{"formula": "titanium aluminum nitride (TiAl3N4)", "sg": "P-43m", "xc": "GGA-PBEsol", "magnetic moment per atom [μB per atom]": 0.04}
{"formula": "yttrium gallium vanadium oxide (Y2GaVO7)", "sg": "Cm", "case": "-2.25% uniaxial strain along [010]", "xc": "GGA-PBEsol", "remark": "doubtful", "conduction-band effective mass [m_0]": 3.68}
{"formula": "B4 MgO", "case": "+2.25% biaxial strain in the (0001) plane", "xc": "GGA-PBE", "a-axis lattice constant [angstrom]": 3.386, "c lattice constant [angstrom]": 4.857, "density ρ [g/cc]": 2.775, "mean nearest-neighbour distance [angstrom]": 1.997, "min. O–1NN distance [angstrom]": 1.997, "first-shell O bond distance (max.) [angstrom]": 2.022, "lab value": "unstrained MgO (Fm-3m): density 3.579 g/cm³ (single crystal, 298 K)"}
{"formula": "fluorite TiO2", "sg": "Fm-3m", "xc": "LAK", "conduction-band effective mass [m_0]": 0.92, "lab value": "TiO2 (anatase, I41/amd): electron mass 1 m_e (single crystal)"}
{"formula": "InSbNi2O6", "sg": "R3", "case": "+2% biaxial strain in the (0001) plane", "xc": "GGA-PBEsol", "mean atomic volume [Å3/atom]": 11.1}
{"formula": "gallium aluminum indium nitride (Ga3AlIn2N6)", "sg": "P31m", "case": "-3% uniaxial strain along [1-100]", "xc": "mBJ", "theoretical band gap [eV]": 2.28}
{"formula": "Si11C", "sg": "Cm", "xc": "MEAM (force field)", "mean atomic volume [Å3/atom]": 18.4}
{"formula": "iron iridium nickel boride (Fe3IrNi2B6)", "sg": "Amm2", "xc": "GGA-PBE", "mean atomic volume [Å3/atom]": 8.4}
{"formula": "CuIn2", "sg": "Amm2", "case": "at 1.5 GPa", "xc": "GGA-PBEsol", "mean atomic volume [Å3/atom]": 20.9}
{"formula": "Rb4K2Mn2O5", "sg": "P42/mnm", "xc": "PBE+U", "mean atomic volume [Å3/atom]": 23.7}
{"formula": "niobium tungsten molybdenum selenide (NbW2MoSe8)", "sg": "Pmm2", "xc": "GFN1-xTB (tight binding)", "frequency of the lowest Γ-point optical mode (negative values denote imaginary frequencies) [cm-1]": 18.29}
{"formula": "ordered Mg0.2Zn0.8O", "sg": "Cm", "case": "-1% biaxial strain in the (100) plane", "xc": "GGA-PBE", "first-shell O bond distance (max.) [angstrom]": 2.006, "lattice strain Δd/d0 of the (100) planes [%]": 1.050}
{"formula": "fcc Au", "xc": "GGA-PBEsol", "C44 [GPa]": 38.11, "Poisson's ratio (Voigt–Reuss–Hill average)": 0.429, "longitudinal sound velocity vl (polycrystalline) [km s⁻¹]": 3.316, "shear sound speed (polycrystalline) [km s⁻¹]": 1.166, "Debye temperature from elastic constants [K]": 152.7, "lab value": "C44 42 GPa (fcc), Poisson's ratio 0.42 (fcc), longitudinal speed of sound 3.24 km/s (polycrystal, 295 K), transverse speed of sound 1200 m/s (293 K, hard-drawn), Debye temperature 162 K (fcc)"}
{"formula": "intermetallic YMn6Sn6", "sg": "P6/mmm", "case": "+2.4% uniaxial strain along [0001], other dimensions held", "xc": "GGA-PBE", "mean nearest-neighbour distance [angstrom]": 2.787, "min. Mn–1NN distance [angstrom]": 2.726, "first-shell Mn bond distance (max.) [angstrom]": 2.832}
{"formula": "chalcopyrite AgAlTe2", "xc": "rev-vdW-DF2", "reciprocal of the direction-averaged inverse hole effective mass [m_0]": 0.241}
{"formula": "tantalum tungsten titanium carbide (Ta4WTi2C7)", "sg": "Cm", "case": "-0.8% biaxial strain in the (001) plane", "xc": "GGA-PBE", "elastic strain energy [meV per atom]": 2.840, "average in-plane stress (tensile positive) [GPa]": -5.147}